First-principles data

compound	symmetry	case	functional	remark	result	experiment
At4Cd4Cl3F	I-42m	-	r2SCAN+D3(BJ)	-	volume 29 Å³ per atom	-
FeGeRuTi	F-43m	uniaxial strain ∥ [001]: +3%	HSE06 hybrid DFT	without LO-TO splitting	highest zone-center phonon frequency 288 cm⁻¹	-
BaAl2O4	P6322	-	rigid-ion Morse (force field)	-	lowest optical phonon at the zone centre (negative if imaginary) 52.95 cm⁻¹	-
Ba2Cu2SSeTe	Cm	(001) in-plane biaxial strain of +2%, no out-of-plane cell relaxation	HSE06 hybrid DFT	-	lowest optical phonon at the zone centre (negative if imaginary) 45.05 cm⁻¹	-
AuPd	Pmmn	-	r2SCAN meta-GGA	-	volume 16 Å³ per atom	-
Mg2MoO5	Cmcm	-	r2SCAN meta-GGA	without LO-TO splitting	highest zone-center phonon frequency 860 cm⁻¹	-
CsBa2TlI6	R3	-	DFT (PBEsol)	-	hole mass (harmonic mean over directions) 2.497 m_e; shear modulus (Hill average) 2.61 GPa; Young's modulus (Hill average) 7.31 GPa; elastic constant C11 17.77 GPa; elastic constant C12 12.93 GPa	-
AgInZn	P-6m2	-	DFT (PBEsol)	-	density of states within about 0.2 eV of the Fermi level 0.279 states/eV per atom; mean Fermi velocity 11.65 10⁵ m/s; elastic constant C11 115.3 GPa; elastic constant C12 77.87 GPa; elastic constant C13 47.51 GPa; elastic constant C33 77.08 GPa	-
chalcopyrite CdGeP2	I-42d	-	r2SCAN+D3(BJ)	-	calculated band gap 1.2 eV	band gap = 1.8 eV (chalcopyrite, 298 K)
LuMo5	P4/mmm	uniaxial strain ∥ [100]: +0.5%	PET-OMAD-S (machine-learned potential)	without LO-TO splitting	highest zone-center phonon frequency 251 cm⁻¹	-
Ag2BInS4	I-4	-	PET-OMat-S (machine-learned potential)	-	shear modulus (Hill average) 20.84 GPa; Young's modulus (Hill average) 56.56 GPa; elastic constant C11 89.00 GPa; elastic constant C12 55.32 GPa; elastic constant C13 56.02 GPa; elastic constant C33 82.61 GPa	-
IrLiO6Rb2	Fm-3m	-	r2SCAN meta-GGA	-	onset of strong absorption (10 per μm) 1.261 eV; reflectance at 589 nm 54.65 %; refractive index at 589 nm 2.459; extinction coefficient at 589 nm 3.118; refractive index at 193 nm 2.224; extinction coefficient at 193 nm 0.853	-
NbPt	Amm2	uniaxial strain ∥ [001]: -0.5%	r2SCAN meta-GGA	without LO-TO splitting	highest zone-center phonon frequency 215 cm⁻¹	-
I5K2Li3	C2/m	shear strain of +1.8% between the [001] and [010] directions	HSE06 hybrid DFT	-	calculated band gap 4.9 eV	-
AlInScSn	P-1	-	r2SCAN+SOC	-	density of states within about 0.4 eV of the Fermi level 0.418 states/eV per atom	-
Hf3SnZn2	P4/mmm	-	r2SCAN meta-GGA	-	resistivity times mean free path, ρλ (along c) 34.04 10⁻¹⁶ Ω m²	-
CdCs2P2Zn	P-6m2	-	DFT (PBEsol)	-	formation energy -0.3 eV per atom	-
Cl6SnZr	R-3	-	DFT (PBEsol)	-	lowest optical phonon at the zone centre (negative if imaginary) 51.57 cm⁻¹; mean electronic relative permittivity 4.825; long-wavelength refractive index (mean over directions) 2.197	-
F6MoNi	R-3	-	r2SCAN+rVV10	-	net magnetic moment 0.0 μB per atom	-
IrS2	P4_2/mnm	-	HSE06 hybrid DFT	-	calculated band gap 0.0 eV	IrS2 (Pnma): band gap = 0.9 eV (powder, 300 K, optical absorption)
NiSn2	Fm-3m	-	DFT (PBEsol)	without LO-TO splitting	highest zone-center phonon frequency 167 cm⁻¹	-
C2N3Nb6O	Cm	-	MACE-MPA-0 (machine-learned potential)	doubtful: it relaxed to a cell whose proportions differ from the given one's by over 8%	transverse speed of sound in a polycrystal 3.098 km/s; elastic Debye temperature 457.0 K	-
Sc4InGaC2	P-6m2	-	r2SCAN+SOC	-	volume 18 Å³ per atom	-
EuTi2Ir2	I4/mmm	on the lattice of CaTi2Ir2	DFT (PBEsol)	-	density of states within about 0.2 eV of the Fermi level 1.403 states/eV per atom; spin polarisation near the Fermi level 43.05 %; largest spin moment on one atom 6.728 μB	-
KS2Y	P6_3/mmc	-	DFT (PBEsol)	-	lowest optical phonon at the zone centre (negative if imaginary) 47.56 cm⁻¹; mean lattice thermal conductivity at 300 K 4.967 W/(m K); lattice thermal conductivity across the c axis at 300 K 6.223 W/(m K); lattice thermal conductivity along the c axis at 300 K 2.455 W/(m K); mean lattice thermal conductivity at 300 K with a single isotope of each element 5.003 W/(m K)	-
AsB2P	P-4m2	-	HSE06 hybrid DFT	-	volume 13 Å³ per atom	-
AlBa2Si	Amm2	-	DFT-LDA	-	density of states within about 0.2 eV of the Fermi level 0.869 states/eV per atom; mean Fermi velocity 2.216 10⁵ m/s	-
BrI2Sc	P2_1/m	-	optB88-vdW	doubtful: it includes the strain energy of another functional's geometry	formation energy -1.7 eV per atom	-
AsAuO4	I-4	-	DFT (PBEsol)	-	calculated smallest direct gap 2.193 eV	-
AgIrPt2	Pmmm	-	WC	-	density of states within about 0.2 eV of the Fermi level 1.292 states/eV per atom; mean Fermi velocity 2.622 10⁵ m/s	-
Ti2SbP	P63/mmc	-	DFT (PBEsol)	-	formation energy -1.0 eV per atom	-
Hg3MgTe5Zn	R3m	uniaxial strain ∥ [11-20]: +1.2%	HSE06 hybrid DFT	-	calculated band gap 0.5 eV	-